HSE06 run on AlSnY (No. 187) finished: heat of formation = -0.53 eV/atom
HSE06+D3(BJ) run on W2Ti2S7Se (P3m1) finished: heat of formation = -1.16 eV/atom
rMS-RPBEl run on AgHf4Zn (No. 123) (remark: doubtful: it includes the strain energy of another functional's geometry) finished: heat of formation = -0.17 eV/atom
MS0 run on Ag3Br4Cu (No. 215) finished: heat of formation = -0.33 eV/atom
PBEsol run on Pt2AuZn3 (P4/mmm) finished: heat of formation = -0.45 eV/atom
PBEsol run on BiNa2O4Y (No. 10) finished: heat of formation = -2.10 eV/atom
r²SCAN+SOC run on Pb2SSe2Sn2Te (No. 25) finished: heat of formation = -0.42 eV/atom
OFR2 run on HNaSi (No. 11) finished: heat of formation = -0.09 eV/atom
PBEsol run on TiCuB (Cmcm) finished: heat of formation = -0.65 eV/atom
rev-vdW-DF2 run on CdMg2S3 (No. 9) (remark: doubtful: it includes the strain energy of another functional's geometry) finished: heat of formation = -1.26 eV/atom
LDA run on Mo2NbP4Ta (No. 25) finished: heat of formation = -0.91 eV/atom
r²SCAN+D3(BJ)-ATM run on Al3In4P6Sb (No. 8) (remark: doubtful: it includes the strain energy of another functional's geometry) finished: heat of formation = -0.45 eV/atom
rev-vdW-DF2 run on ordered Sn0.5Ge0.5Se2 (No. 82) (remark: doubtful: it relaxed to a cell whose proportions differ from the given one's by over 8%) finished: heat of formation = -0.24 eV/atom
rVV10 run on SSe5Ti2Zr (No. 8) finished: heat of formation = -1.21 eV/atom
rVV10 run on CuPbSeTe (No. 38) finished: heat of formation = -0.14 eV/atom
LDA run on WIr2Ni (P4/mmm) (remark: doubtful: it includes the strain energy of another functional's geometry) finished: heat of formation = -0.13 eV/atom
rVV10 run on As2SSeTe (No. 10) finished: heat of formation = -0.12 eV/atom
rVV10 run on HfSe2Te2Zr (No. 156) finished: heat of formation = -1.04 eV/atom
PBEsol run on As3GaIn3Sb (No. 38) finished: heat of formation = -0.17 eV/atom
PBEsol run on AlSiTa (No. 153) finished: heat of formation = -0.39 eV/atom
PBEsol run on CSnYZr (No. 187) finished: heat of formation = -0.76 eV/atom
r2SCAN run on CN2NbTa2 (No. 40) finished: heat of formation = -1.03 eV/atom
HSE06 run on Al7AuLa2 (No. 99) finished: heat of formation = -0.58 eV/atom
SOGGA run on LaNi2Si (No. 59) finished: heat of formation = -0.68 eV/atom
MACE-MPA-0+D3(BJ) (machine-learned potential) run on rhombohedral KNbO3 (R3m) finished: heat of formation = -2.66 eV/atom [experiment: KNbO3 (orthorhombic perovskite, Amm2): formation enthalpy = -1336 kJ/mol (powder, 298 K, oxide melt solution calorimetry with thermochemical cycle)]
PBEsol run on BaO6SrTa2 (No. 123) finished: heat of formation = -2.97 eV/atom
BEEF-vdW run on O3Sr4 (No. 215) finished: heat of formation = -2.28 eV/atom
r2SCAN run on Al2N4SnZn (No. 121) finished: heat of formation = -0.83 eV/atom
PET-OMat-S (machine-learned potential) run on ordered LiIn0.75Ga0.25 (No. 123) (remark: doubtful: it relaxed to a cell whose proportions differ from the given one's by over 8%) finished: heat of formation = -0.30 eV/atom
LDA run on SnBi2Se2Te2 (R3m) (remark: doubtful: it includes the strain energy of another functional's geometry) finished: heat of formation = -0.23 eV/atom
HSE06 run on ordered In0.5Al0.5S (No. 140) (remark: doubtful: it includes the strain energy of another functional's geometry) finished: heat of formation = -0.93 eV/atom
PET-MAD-S 1.6 (machine-learned potential) run on CaGa2Se4 (No. 66) finished: heat of formation = -1.17 eV/atom